Calculated properties

We ran BEEF-vdW on orthorhombic potassium gallium tin selenide (KGaSnSe4) (No. 23) and found that its atomic volume is 34.1 Å3/atom.
Measurements on URu2Si2 (I4/mmm) find a volume of 16.40 Å³/atom (diffraction). We ran r2SCAN+D3 on tetragonal uranium ruthenium silicide (URu2Si2) (No. 139) and found that its atomic volume is 16.3 Å3/atom.